{"formula": "C20H18N4", "sg": "P-1, triclinic", "xc": "HSE06+D3(BJ)", "remark": "doubtful: the cell isn't fully relaxed", "lowest zone-centre optic mode frequency (negative when imaginary) [cm-1]": 56.68}
{"formula": "VPd7", "sg": "I4/mmm", "case": "+3% biaxial strain in the (110) plane", "xc": "r2SCAN meta-GGA", "remark": "doubtful: the average over energy may be far from the value at the Fermi level itself, and can even change the other way", "density of states within about 0.2 eV of the Fermi energy [states/eV per atom]": 0.965}
{"formula": "ScHf2Fe9 intermetallic", "sg": "R-3m, rhombohedral", "case": "-4.5% [0001] uniaxial strain, lateral dimensions fixed", "xc": "vdW-DF2", "density of states within about 0.4 eV of the Fermi energy [states/eV per atom]": 1.174, "spin polarisation of the electronic states near the Fermi level [%]": -10.19, "largest atomic spin magnetic moment [μ_B]": 1.561}
{"formula": "C30H36Br2N2O4", "sg": "P-1, triclinic", "xc": "rVV10", "remark": "doubtful: the cell isn't fully relaxed", "reciprocal of the direction-averaged inverse hole effective mass [m0]": 3.456}
{"formula": "C5H5NTe3", "sg": "P-1", "xc": "r²SCAN+D3(BJ)", "maximum first-shell bond length around carbon [Å]": 1.486}
{"formula": "MoAsP", "sg": "Pca21", "case": "+2% biaxial strain in the (001) plane, other dimensions held", "xc": "DFT (PBEsol)", "theoretical Eg [eV]": 0.00}
{"formula": "Li4Zn3 intermetallic", "sg": "R-3m, rhombohedral", "case": "initial space group C2/m", "xc": "r2SCAN meta-GGA", "average volume per atom [Å3/atom]": 14.5}
{"formula": "magnesium tantalum oxide Mg2Ta2O7", "sg": "C2/m, monoclinic", "xc": "optB88-vdW", "theoretical Eg [eV]": 3.82}
{"formula": "sodium tin telluride Na2SnTe3", "sg": "Cmc21, orthorhombic", "xc": "PET-MAD-S 1.6 (machine-learned potential)", "remark": "without LO-TO splitting", "top zone-centre optical mode [cm-1]": 202}
{"formula": "Ag3 As1 K3 Sb1", "sg": "R3m, rhombohedral", "case": "at 1.5 GPa", "xc": "evGW0@PBEsol", "onset energy of strong light absorption (abs. coeff. 10/μm) [eV]": 2.202, "reflectance at 589 nm [%]": 32.12, "real refractive index (589 nm)": 3.574, "imaginary part of the refractive index at 589 nm": 0.373, "real refractive index (193 nm)": 1.007, "imaginary part of the refractive index at 193 nm": 1.340}
{"formula": "C7H8O2Te", "sg": "P-1, triclinic", "xc": "DFT-LDA", "reciprocal of the direction-averaged inverse hole effective mass [m0]": 2.095}
{"formula": "rubidium sodium lead antimonide RbNaPb2Sb2", "sg": "P3m1, trigonal", "xc": "HSE06 hybrid DFT", "unit-cell parameter a [Å]": 4.562, "cell length c [Å]": 12.28, "ρ [g/cm^3]": 5.749, "avg. NN distance rNN [Å]": 3.140}
{"formula": "ZnO", "sg": "R3m", "experiment": "ZnO (P63mc): volume 11.90 Å³/atom (293 K, diffraction)", "xc": "CHGNet 0.3.0 (machine-learned potential)", "average volume per atom [Å3/atom]": 12.4}
{"formula": "HfTi3P2", "sg": "I4mm", "xc": "AM05", "theoretical Eg [eV]": 0.00}
{"formula": "palladosilicide (Pd2Si)", "case": "biaxially strained by -1% in the (11-20) plane", "xc": "PET-OMAD-S (machine-learned potential)", "strain energy per atom [meV/atom]": 1.375, "mean biaxial stress (tension positive) [GPa]": -1.610}
{"formula": "Ag12In3Sn intermetallic", "sg": "P4/mmm, tetragonal", "xc": "r²SCAN+rVV10", "theoretical Eg [eV]": 0.00}